As measured, W0.5Mo0.5S2 (alloy, P63/mmc) has a band gap of 1.4 eV (photoluminescence at ambient conditions). With GFN1-xTB (tight binding), we obtain for ordered W$_{0.5}$Mo$_{0.5}$S$_{2}$ [No. 187] (remark: doubtful: it relaxed to a cell whose proportions differ from the given one's by over 8%) a theoretical band gap of 0.93 eV.